DFT results

With DFT-r2SCAN, we obtain for BaSi(AsO4)2 in C2/m a volume of 13.4 Å³/atom. Calculations on LiV3O6(TeO3)2 in P-1 with DFT-r2SCAN yield a volume of 12.7 Å³/atom. In the lab, it shows a volume of 12.83 Å³/atom (120 K, diffraction).